Computed values

CdSe [P21/m], at a pressure of 1.5 GPa by DFT (LDA) => mean atomic volume 25.8 Å³ per atom; vs observed: CdSe (P63mc) at ambient pressure: volume = 28.05 Å³/atom (diffraction)
CdCsLaTe3 [Cmcm] by r²SCAN+SOC => mean atomic volume 41.0 Å³ per atom; vs observed: volume = 39.28 Å³/atom (293 K, diffraction)
Au6GaHf3Zn2 [Immm] by DFT-r2SCAN => mean atomic volume 17.6 Å³ per atom
CuHf3Rh2 [P4/mmm] by optB86b-vdW => mean atomic volume 16.9 Å³ per atom
Mg2SSe3Zn2 [P3m1], +1% [11-20] uniaxial strain by DFT-r2SCAN => mean atomic volume 23.7 Å³ per atom
AuCu2Pt2 [C2/m] by rev-vdW-DF2 => mean atomic volume 14.7 Å³ per atom
CuRhScZr [F-43m], at a pressure of 12 GPa by DFT-r2SCAN => mean atomic volume 15.9 Å³ per atom
CsSrH2F [P4/mmm], at 0.5 GPa by BEEF-vdW => mean atomic volume 23.3 Å³ per atom
Ba2NbO6Sn [P4/mmm] by DFT-PBEsol => mean atomic volume 14.1 Å³ per atom
Ir2Pt [Immm] by DFT-PBEsol => mean atomic volume 14.4 Å³ per atom
HgGaAlS3Se [P1], -3% biaxial strain in the (010) plane by SevenNet-l3i5 (machine-learned potential) => mean atomic volume 23.6 Å³ per atom
ε-Fe, (11-20) in-plane biaxial strain of +1.5% by DFT-r2SCAN => mean atomic volume 10.1 Å³ per atom; vs observed: unstrained Fe (Im-3m): volume = 11.73 Å³/atom (diffraction)
ZrIrCoAl [F-43m] by MACE-MPA-0 (machine-learned potential) => mean atomic volume 15.2 Å³ per atom
C3HfMoTi [Imm2] by DFT-HSE06 => mean atomic volume 10.7 Å³ per atom
AlAs6In6P [R3m] by DFT-PBEsol => mean atomic volume 27.0 Å³ per atom
rock-salt CdS [Fm-3m] by SCAN+rVV10 => mean atomic volume 20.0 Å³ per atom; vs observed: CdS (F-43m): volume = 24.81 Å³/atom (diffraction)
BaAuZn2 [R3m] by PET-OMAD-S (machine-learned potential) => mean atomic volume 24.2 Å³ per atom
Ga2Se5 [I4/m] by SCAN+rVV10 => mean atomic volume 24.5 Å³ per atom
W2B [I4/mcm], -1.5% biaxial strain in the (110) plane by DFT-r2SCAN => mean atomic volume 12.0 Å³ per atom; vs observed: unstrained W2B (I4/mcm): volume = 12.26 Å³/atom (diffraction)
RuTa5 [C2/m], -1.5% [010] uniaxial strain by DFT-PBEsol => mean atomic volume 16.7 Å³ per atom
ClLuMoO4 [P-1], (001) in-plane biaxial strain of +2% by DFT-PBEsol => mean atomic volume 16.9 Å³ per atom
AgTiZr [P4/mmm] by DFT-PBEsol => mean atomic volume 18.6 Å³ per atom
AlBiO2 [C2/m] by MACE-MPA-0 (machine-learned potential) => mean atomic volume 14.1 Å³ per atom
HfNb3C4 [Pm-3m] by SevenNet-0 (machine-learned potential) => mean atomic volume 11.7 Å³ per atom